PF5 (P63/mmc), at 0.5 GPa by HSE06+D3 → theoretical minimum vertical band gap 10.07 eV
Sn3ZnO4 (#38), -3% biaxial strain in the (001) plane, other dimensions held by r2SCAN0 → theoretical minimum vertical band gap 3.454 eV
AgScSe2 (#122) by HSE06 → theoretical minimum vertical band gap 3.006 eV, hole conductivity effective mass (directional harmonic mean) 1.494 m_0
MgCd2HgTe4 (Pm) by HSE06 → theoretical minimum vertical band gap 1.283 eV
Sr3Ca3SnS8 (#166) by r2SCAN → theoretical minimum vertical band gap 1.506 eV
AgSnGaF6 (#143), +3% biaxial strain in the (0001) plane by WC → theoretical minimum vertical band gap 3.670 eV
monoclinic dilithium carbonate by HSE06 → theoretical minimum vertical band gap 7.336 eV; vs observed: optical gap = 7.5 eV (roughly, between 7.1 and 7.6 eV by the onset's assumed shape, at 295 K, by reflection electron energy loss spectroscopy)
Ag2SnSe2Te (#36) by HSE06 → theoretical minimum vertical band gap 0.756 eV
TaSe2H (#160) by HSE06+D3(BJ) → theoretical minimum vertical band gap 2.598 eV
Sr2ZnNAs (P21/m) by HSE06 → theoretical minimum vertical band gap 1.610 eV
InGa2AlAs4 (#38) by HSE06 → theoretical minimum vertical band gap 1.197 eV
zinc-blende Si0.5Ge0.5 (#216), +1.2% biaxial strain in the (110) plane by HSE06 → theoretical minimum vertical band gap 2.285 eV, energy relative to the unstrained structure 3.782 meV atom⁻¹, mean in-plane stress (negative in compression) 2.322 GPa